Computed values

| compound | space group | case | functional | remark | mean atomic volume [Å³/atom] | experiment |
|---|---|---|---|---|---|---|
| lead dioxide (PbO₂) | No. 141 | - | HSE06 | - | 15.7 | PbO2 (P42/mnm): volume 13.88 Å³/atom (diffraction) |
| Cu4 Nb1 Ti4 W3 | No. 25 | - | MACE-MPA-0 (machine-learned potential) | - | 15.1 | - |
| Cd4 S2 Se1 Te1 | No. 156 | - | Stillinger-Weber (force field) | - | 27.6 | - |
| Cd3 Mg1 Se6 Zn2 | No. 8 | -1% (001) biaxial strain | PBEsol | - | 25.6 | - |
| CdPbSeTe | P4/nmm | at 1 GPa | MS-B86bl | - | 28.9 | - |
| Mg2 O6 Sb1 Y1 | No. 146 | - | rSCAN | - | 11.6 | - |
| Ga1 Ge3 Mn4 | No. 146 | - | MACE-MPA-0 (machine-learned potential) | - | 13.7 | - |
| Ir4 Nb5 Pd1 | No. 123 | - | PBEsol | - | 15.6 | - |
| Ag1 Cd1 Cu1 Ge1 Se2 Te2 | No. 1 | under uniaxial strain of -1% in the [010] direction | PBEsol | - | 26.7 | - |
| In3 La6 P1 Se2 | No. 12 | - | HSE06 | - | 31.4 | - |
| NiCo6Ag | P4/mmm | at 6 GPa | HSE06 | doubtful: the cell isn't fully relaxed | 12.1 | - |
| Au7 Ge1 | No. 225 | - | AM05 | - | 17.1 | - |
| S2 Sb3 | No. 139 | - | r²SCAN+rVV10 | - | 24.0 | - |
| dicobalt nitride (Co₂N) | No. 60 | - | LDA | - | 8.6 | Co2N (Pnnm): volume 9.52 Å³/atom (diffraction) |
| lithium hexafluorosilicate (Li₂SiF₆) | No. 150 | - | PBEsol | - | 9.9 | - |
| Al1 As3 Ga4 N2 | No. 160 | +2% (0001) biaxial strain | PBEsol | - | 18.2 | - |